We ran DFT-r2SCAN on Rh2Be (I4/mmm) and found that its net moment is 0.0 μB per atom.

When F3HOSi (C222_1, No. 20) is calculated with DFT-HSE06, the computed least direct gap is 8.90 eV.

We ran DFT-PBE on Be12Co (I4/mmm, No. 139) and found that its lowest plasma frequency of any direction is 3.51 eV, its highest plasma frequency of any direction is 4.06 eV, its root-mean-square Fermi velocity is 5.13 10⁵ m/s, its resistivity times mean free path is 19.7 10⁻¹⁶ Ω m², its resistivity times mean free path, along the best axis is 18.3 10⁻¹⁶ Ω m² and its resistivity times mean free path, along the worst axis is 20.4 10⁻¹⁶ Ω m².

We ran PBE, from the Fermi surface on MoN2Na (P6_3/mmc, No. 194) and found that its mean plasma frequency is 3.85 eV.

When Tl2MgF4 (I4/mmm) is calculated with DD-r2SCANH with spin-orbit coupling, the computed band gap is 5.8 eV.

We ran DFT-PBEsol on F3NaSn (R3c, No. 161) and found that its density is 3.93 g/cm³.

When α-O5TiY2 is calculated with DFT-r2SCAN, the electronic permittivity is 4.12, the lowest optical vibration at Γ is 87 cm⁻¹, the highest vibration at Γ, with the longitudinal shift is 884 cm⁻¹ and the mean frequency of the polar vibrations is 285 cm⁻¹.

We ran DFT-r2SCAN on Ca2PbMoO6 (P21) and found that its density is 5.91 g/cm³ and its cohesive energy is 5.46 eV/atom.

We ran DFT-HSE06 on rhombohedral Bi2Se3 (R-3m, No. 166) and found that its computed least direct gap is 0.88 eV and its computed band gap with spin-orbit coupling is 0.16 eV. In experiments on it, the band gap is 0.3 eV (quintuple-layer structure, ARPES) and the band gap is 0.22 eV (rhombohedral tetradymite, 10 K, luminescence).

When Ag2F8InRh (P-1, No. 2) is calculated with r2SCAN+rVV10, the volume is 14 Å³ per atom.

We ran a calculation of effective masses (r2SCAN on HSE06+D3's structure, without spin-orbit coupling) on AsIn3Se3 (P3m1, No. 156) and found that its mean hole mass is 1.07 mₑ, its density-of-states mass of the electrons is 0.09 mₑ, its electron mass in the lightest direction is 0.09 mₑ, its electron mass in the heaviest direction is 0.10 mₑ, its electrons' distance to the next band at their edge is 1.55 eV and its density-of-states mass of the holes is 2.66 mₑ.

We ran r2SCAN, of the electrons alone, at long wavelengths on IPZn2 (I-42d, No. 122) and found that its birefringence is 0.027 and its refractive index is 2.558.

We ran G0W0@r2SCAN (with r2SCAN's spin-orbit coupling added) on BeHI (Pna2_1, No. 33) and found that its computed least direct gap by G0W0 with spin-orbit coupling is 5.86 eV and its computed excess of the least direct gap over the band gap by G0W0 with spin-orbit coupling is 0.05 eV.

We ran DFT-HSE06 on O4SiTi (Cmmm, No. 65) and found that its computed band gap is 2.7 eV.

When P2Ru2Th (I4/mmm, No. 139) is calculated with DFT-r2SCAN, the volume is 17 Å³ per atom.

We ran DFT-r2SCAN on Al2GaLa2Sn (Imm2, No. 44) and found that its net moment is 0.0 μB per atom.

When Ca(OH)F (Pnma) is calculated with the Bethe-Salpeter equation (on r2SCAN's bands), the total oscillator strength of the first bright exciton is 1.49 per nm³, the height of the lowest singlet exciton above the lowest triplet is 142.4 meV, the best-polarised oscillator strength of the first bright exciton is 4.5 per nm³, the binding energy of the lowest singlet exciton by the Bethe-Salpeter equation is 1.301 eV, the height of the first bright exciton above the lowest singlet is 0.000 meV and the separation of the lowest singlet from the first that isn't dark is 0.000 meV.

We ran DFT-HSE06 on AsRuTa (F-43m, No. 216) and found that its computed least direct gap is 1.76 eV.

When K4Se4Zr (P-43m, No. 215) is calculated with DFT-r2SCAN, the net moment is 0.0 μB per atom.

We ran DFT-r2SCAN on BaCeCl3F3 (P-6, No. 174) and found that its volume is 21 Å³ per atom.

When CoCuAl2 (Fm-3m) is calculated with DFT-r2SCAN, the energy of formation is -0.3 eV per atom.

When BaLi2S4Sn (I-42m, No. 121) is calculated with r2SCAN+rVV10, the net moment is 0.0 μB per atom.

When Cs2HgI4 (P2_1/m, No. 11) is calculated with r2SCAN+rVV10, the density is 4.90 g/cm³, the energy above competing phases is -5 meV/atom and the cohesive energy is 2.36 eV/atom.

We ran r2SCAN+rVV10 with independent particles and HSE06's gap on Br6Mg3Se8W4 (P312, No. 149) and found that its electronic permittivity by independent particles is 7.24, its spread of the onset of absorption between polarisations is 1.31 eV, its limiting solar efficiency of a film 500 nm thick is 22.2 % and its absorption coefficient at 589 nm is 8.49 per μm.

We ran DFT-r2SCAN on GaGeMg (P4/nmm, No. 129) and found that its volume is 19 Å³ per atom.

When IrZr3 (I-42m, No. 121) is calculated with r2SCAN+rVV10, the spin polarisation of the current, negative for the minority spin is -4 %, the root-mean-square Fermi velocity is 1.84 10⁵ m/s, the lowest plasma frequency of any direction is 1.92 eV, the resistivity times mean free path is 23.3 10⁻¹⁶ Ω m², the resistivity times mean free path, along the best axis is 18.8 10⁻¹⁶ Ω m² and the resistivity times mean free path, along the worst axis is 26.6 10⁻¹⁶ Ω m².

We ran DD-RSH-CAM with spin-orbit coupling on CsNaCdSe2 (I-4m2) and found that its computed band gap is 2.9 eV.

When LaSb2Zn (P4/nmm, No. 129) is calculated with DFT-r2SCAN, the computed band gap is 0.0 eV.

We ran r2SCAN+rVV10 on KPt2Se3 (R-3m, No. 166) and found that its density is 7.41 g/cm³, its energy above competing phases is -35 meV/atom and its cohesive energy is 4.26 eV/atom.

When NaO3RbSi (Pc, No. 7) is calculated with DFT-r2SCAN, the computed band gap is 4.7 eV.

We ran DFT-r2SCAN on TaRe2 (P-3m1) and found that its root-mean-square Fermi velocity is 7.38 10⁵ m/s.

When La4NiTl12 (Im-3m, No. 229) is calculated with DFT-r2SCAN, the computed band gap is 0.0 eV.